DFT results

compound	symmetry	system	functional	result	observed
NiCu	P4/mmm	on the lattice of IrCu	r²SCAN	net moment 0.2 μB/atom	-
2H-carborundum	P63mc	-2.25% biaxial strain in the (10-10) plane, other dimensions held	HSE06@PBE	computed smallest direct gap 5.038 eV	unstrained SiC (cubic, F-43m): smallest direct gap 6.0 eV (300 K)
tetragonal lithium indate	-	-	HSE06@PBE	computed band gap 3.4 eV	optical gap 4.0 eV (from a Tauc plot, at an unstated temperature, by diffuse reflectance, on a powder)
hcp zirconium	-	-1.2% uniaxial strain along [11-20]	r²SCAN	computed band gap 0.0 eV	unstrained Zr (P63/mmc): band gap 0 eV (a metal, no gap)